[PBE] hexagonal B1 Na1 Zn3 (#191), under 6 GPa pressure: volume = 14.2 Å³/atom
[PET-OMat-S (machine-learned potential)] orthorhombic Te (#51): volume = 34.1 Å³/atom; vs experiment: Te (P3221): volume 33.77 Å³/atom (diffraction)
[rSCAN] orthorhombic Mo1 Ti1 (#65): density of states within about 0.2 eV of the Fermi level = 1.126 states/eV per atom, mean Fermi velocity = 4.536 10⁵ m/s
[PBE] rhombohedral Na1 Nd1 S2 (#166), (0001)-plane biaxial strain: +0.5%: net moment = 0.75 μB/atom
[PBEsol] In2GaAlN4 (Pm): mean electron mass = 0.10 m_e
[r2SCAN] trigonal C2 Hf1 Si1 (#156) (remark: doubtful: it includes the strain energy of another functional's geometry): energy of formation = -0.24 eV/atom
[PBE] tetragonal Co4 Ge1 Nb9 (#140): energy of formation = -0.18 eV/atom
[PBEsol] corundum-type In₂O₃, -2.4% biaxial (0001) strain at constant perpendicular cell length: lowest optical phonon at the zone centre (negative if imaginary) = 126.4 cm⁻¹, mean electronic relative permittivity = 4.772, long-wavelength refractive index (mean over directions) = 2.185; vs experiment: unstrained In2O3 (Ia-3): electronic permittivity 4.5, refractive index 1.95 (at 1250 nm)
[rev-vdW-DF2] orthorhombic O6 Sn2 Ti1 Zr1 (#25), under uniaxial strain of +3% in the [010] direction (remark: doubtful): hole mass (harmonic mean over directions) = 0.515 m_e
[PET-OMAD-S (machine-learned potential)] trigonal Cs2 Ge3 I9 Rb1 (#164): energy of formation = -0.96 eV/atom
[SevenNet-l3i5 (machine-learned potential)] orthorhombic O1 Sn1 (#31) (remark: doubtful: it includes the strain energy of another functional's geometry): energy of formation = -1.18 eV/atom; vs experiment: O1 Sn1 (P4/nmm): formation enthalpy -68.4 kcal/mol (single crystal, 298 K)
[rev-vdW-DF2] monoclinic Ga3 In1 Se4 (#8), (100)-plane biaxial strain: -1.6%: hole mass (harmonic mean over directions) = 0.207 m_e, energy relative to the unstrained cell = 4.331 meV/atom, mean in-plane stress, positive in tension = -1.614 GPa